{"formula": "Ni₂RhAl₄", "sg": "R-3m", "xc": "N12", "D(E) averaged from about 0.2 eV below to about 0.2 eV above E_F [states/eV per atom]": 0.277}
{"formula": "SnSi₅C₆", "sg": "R3", "case": "-2% axial strain in the [0001] direction", "xc": "HSE06@PBE", "calculated lowest direct band-gap energy E_dir [eV]": 3.759}
{"formula": "LaIBr", "sg": "P2₁/m", "xc": "r2SCAN+D3(BJ)", "average volume per atom [Å3/atom]": 37.0}
{"formula": "MgGeN2", "sg": "Cm", "xc": "GW (G0W0 from HSE06)", "calculated lowest direct band-gap energy E_dir [eV]": 3.468, "observed": "MgGeN2 (Pna21): band gap = 4.28 eV (film, optical transmittance)"}
{"formula": "GaAl₂BAs₄", "sg": "Imm2", "xc": "r2SCAN", "D(E) averaged from about 0.2 eV below to about 0.2 eV above E_F [states/eV per atom]": 0.295}
{"formula": "UPt", "sg": "Cmcm", "case": "biaxial ε_∥ = +1.2%, (001) plane", "xc": "PBEsol+SOC", "remark": "doubtful", "D(E) averaged from about 0.2 eV below to about 0.2 eV above E_F [states/eV per atom]": 2.395, "maximum absolute m_orb over all atomic sites [Bohr magnetons]": 0.518}
{"formula": "Ta9Cu", "sg": "Cmmm", "case": "at 1.5 GPa", "xc": "PBEsol", "D(E) averaged from about 0.2 eV below to about 0.2 eV above E_F [states/eV per atom]": 1.182}
{"formula": "Ga2Al2B3As7", "sg": "R3m", "xc": "r2SCAN", "lattice constant a [Å]": 3.746, "unit-cell edge length c [Å]": 65.17, "mass per unit volume [g/cm^3]": 4.720, "mean nearest-neighbour (NN) spacing [Å]": 2.231, "shortest bond length from Al to its first coordination sphere [Å]": 2.363, "longest Al bond length in the first coordination shell [Å]": 2.465}